Computed values

1. TaLaMg2O6 in C2/m, No. 12: SevenNet-l3i5+D3(BJ) (machine-learned potential) shear modulus (Hill average) 40.17 GPa, Young's modulus (Hill average) 108.8 GPa, Poisson's ratio (Hill average) 0.355, longitudinal speed of sound in a polycrystal 5.572 km/s, transverse speed of sound in a polycrystal 2.644 km/s, elastic Debye temperature 372.6 K
2. InLi2Tm in Fm-3m, No. 225, in the unit cell of TmAu2In: MACE-MPA-0 (machine-learned potential) shear modulus (Hill average) 23.58 GPa, Young's modulus (Hill average) 58.22 GPa, elastic constant C11 54.43 GPa, elastic constant C12 27.59 GPa, elastic constant C44 34.38 GPa, Poisson's ratio (Hill average) 0.234
3. Ge (germanium): PET-OMAD-S (machine-learned potential) shear modulus (Hill average) 39.38 GPa, Young's modulus (Hill average) 98.08 GPa, elastic constant C11 102.0 GPa, elastic constant C12 45.30 GPa, elastic constant C44 49.06 GPa, Poisson's ratio (Hill average) 0.245 [experiment: shear modulus = 56.6 GPa (diamond, isotropic polycrystal average), Young's modulus = 138 GPa, C11 = 126 GPa (diamond structure, 298 K), C12 = 48.3 GPa (single crystal, 300 K), C44 = 66.66 GPa (single crystal, 298 K), Poisson's ratio = 0.26 (diamond, 300 K)]
4. ordered Hg0.5Zn0.5S in P3m1, No. 156: SevenNet-0 (machine-learned potential) shear modulus (Hill average) 17.83 GPa, Young's modulus (Hill average) 48.30 GPa, elastic constant C11 79.04 GPa, elastic constant C12 45.18 GPa, elastic constant C13 37.95 GPa, elastic constant C33 98.08 GPa
5. In7BAs8 in Pmm2, No. 25: PET-OMAD-S (machine-learned potential) shear modulus (Hill average) 25.09 GPa, Young's modulus (Hill average) 65.71 GPa, Poisson's ratio (Hill average) 0.309, Vickers hardness (empirical estimate) 3.789 GPa, longitudinal speed of sound in a polycrystal 4.024 km/s, transverse speed of sound in a polycrystal 2.114 km/s
6. ordered CsSnBr1.5I1.5 in Pmmm, No. 47: DFT (LDA) (remark: doubtful) shear modulus (Hill average) 9.10 GPa, Young's modulus (Hill average) 24.05 GPa, Poisson's ratio (Hill average) 0.322, longitudinal speed of sound in a polycrystal 2.760 km/s, transverse speed of sound in a polycrystal 1.415 km/s, elastic Debye temperature 136.8 K
7. rock-salt indium nitride: DFT-PBEsol shear modulus (Hill average) 102.4 GPa, Young's modulus (Hill average) 258.1 GPa, elastic constant C11 285.2 GPa, elastic constant C12 126.2 GPa, elastic constant C44 121.3 GPa, Poisson's ratio (Hill average) 0.260
8. TiSiO4 (titanium orthosilicate) in Pmc21, No. 26: rigid-ion Morse (force field) shear modulus (Hill average) 30.09 GPa, Young's modulus (Hill average) 63.27 GPa, Poisson's ratio (Hill average) 0.051, longitudinal speed of sound in a polycrystal 5.591 km/s, transverse speed of sound in a polycrystal 3.845 km/s, elastic Debye temperature 466.8 K